Simulation summary

DFT-HSE06 run on beta-ZrBaF6 finished: computed E_gap = 8.7 eV
DFT-HSE06 run on AuLaO2 (space group R-3m, No. 166), +1% equibiaxial strain in (0001) finished: computed E_gap = 3.6 eV
DFT-r2SCAN run on AgIrCaBaN (space group Imma, No. 74), -1% equibiaxial strain in (001) finished: computed E_gap = 0.0 eV
DFT-PBEsol run on EuCuSF (space group P4/nmm) finished: computed E_gap = 0.0 eV
MN15-L run on LaAgO2 (space group P6_3/mmc, No. 194) finished: computed E_gap = 1.7 eV
PBE0 run on Al3InSb4 (space group Pmm2, No. 25), -0.8% [100] uniaxial strain finished: computed E_gap = 2.1 eV
HISS+SOC run on ScNi5Al4 (space group P4/mmm) finished: computed E_gap = 0.0 eV
evGW@r²SCAN run on MgZn5Se6 (space group P3m1), on the lattice of MgZn5S6 finished: computed E_gap = 3.8 eV
SOGGA11-X run on GaAl2P3 (space group I-4m2), +2.4% uniaxial strain along [001], other dimensions held (remark: doubtful: the pseudopotential, basis or grid may have caused an error) finished: computed E_gap = 4.1 eV
DFT-HSE06 run on CuRuMo2 (space group P4mm, No. 99) finished: computed E_gap = 0.0 eV
DFT-HSE06 run on chalcopyrite GaCuS2 (space group I-42d, No. 122) finished: computed E_gap = 2.2 eV [observed: band gap 2.5 eV (chalcopyrite, 298 K)]
BLYP+D3 run on Al4InN5 (space group Imm2, No. 44), -3% equibiaxial strain in (001) finished: computed E_gap = 2.5 eV [observed: Al0.8In0.2N (alloy, P63mc): band gap 4.44 eV (film, in the basal plane, 300 K, spectroscopic ellipsometry)]
HSEsol run on CdRb2F4 (space group I4/mmm, No. 139), +0.8% equibiaxial strain in (001) finished: computed E_gap = 5.8 eV
TPSS run on Sn2Au (space group Pnnm, No. 58), (010)-plane biaxial strain: +4.5%, cell clamped out of plane finished: computed E_gap = 0.0 eV [observed: unstrained Sn2Au (Pbca): band gap 0 eV (a metal, no gap)]
DFT-r2SCAN run on AlW3Zr2 (space group R-3m, No. 166) finished: computed E_gap = 0.0 eV
DFT-HSE06 run on SrCo2Ge2 (space group I4/mmm), on the lattice of SrRu2Ge2 finished: computed E_gap = 0.0 eV